First-principles data

| Formula | Space group | Case | experiment | Method | Volume [Å³/atom] |
|---|---|---|---|---|---|
| CoFe3LaB4 | Pc, monoclinic | NSP calculation | - | DFT-r2SCAN | 10.5 |
| tetragonal cesium tin iodide | - | - | CsSnI3 (Pnma): volume 43.59 Å³/atom (300 K, diffraction) | r²SCAN+rVV10 | 45.9 |
| CsYTe2 | P63/mmc | - | - | r²SCAN+rVV10 | 38.8 |
| UB2C | R-3m, rhombohedral | - | - | DFT-PBE | 11.0 |
| BeLi4TeBr4 | P3m1, trigonal | - | - | DFT-r2SCAN | 24.4 |
| V2Be2SiB | Cmcm | - | - | DFT-r2SCAN | 9.6 |
| In4Ir4Ba3 | I-43m, cubic | - | - | DFT-r2SCAN | 25.9 |
| Pd2AgRbF6 | Pmn2_1, orthorhombic | - | - | DFT-r2SCAN | 15.0 |